First-principles data

crystal & symmetry & case & functional & volume [Å³/atom] & measured \\
\hline
hcp Ag & - & - & PBEsol & 17 & volume = 17.81 Å³/atom (diffraction) \\
I2O5 & P2_1/c, #14 & +1.5% biaxial strain parallel to (010) & r²SCAN & 16 & - \\
HfCu & Cm, #8 & - & PBEsol & 16 & - \\
ordered GeS0.25Se0.25Te0.5 & Pm, #6 & -1% biaxial strain parallel to (010) & PET-MAD-S 1.6 (machine-learned potential) & 25 & - \\